trimanganese carbide (space group No. 62)
functional: DFT-PBE
volume per atom: 9.2 Å³/atom

intermetallic Ti<sub>3</sub>Co (space group No. 63)
functional: DFT-PBE
volume per atom: 15.5 Å³/atom

Na<sub>2</sub>PtO<sub>3</sub> (sodium platinum oxide) (space group No. 12)
functional: r2SCAN+rVV10
volume per atom: 11.0 Å³/atom
observed: Na2PtO3 (C2/c): volume 11.23 Å³/atom (diffraction)

BiMnO3 (space group P21/c)
functional: r2SCAN+U
volume per atom: 12.2 Å³/atom

rock-salt beryllia
functional: DFT-HSE06
volume per atom: 5.9 Å³/atom
observed: BeO (P63mc): volume 6.90 Å³/atom (diffraction)

RbBaAgC<sub>4</sub> (rubidium barium silver carbide) (space group No. 107)
functional: DFT-r2SCAN
volume per atom: 25.4 Å³/atom

PdTi2O6 (space group P-31m)
functional: r2SCAN+rVV10
volume per atom: 11.5 Å³/atom

ZnGe<sub>2</sub>P<sub>2</sub> (space group No. 141)
functional: DFT-r2SCAN
volume per atom: 20.6 Å³/atom